K2PtS2 in Cmc21 | PET-OMat-S (machine-learned potential) | average volume per atom: 25.6 A^3/atom; vs experimental value: K2PtS2 (Immm): volume = 23.82 Å³/atom (diffraction)
K2CaCl4 in C2/m, -1% (010) biaxial strain | MACE-MPA-0 (machine-learned potential) | average volume per atom: 29.5 A^3/atom
TaW2B6 in R-3m | DFT-PBEsol | average volume per atom: 8.8 A^3/atom
KRbO2 in Imm2 | MS-PBEl | average volume per atom: 22.5 A^3/atom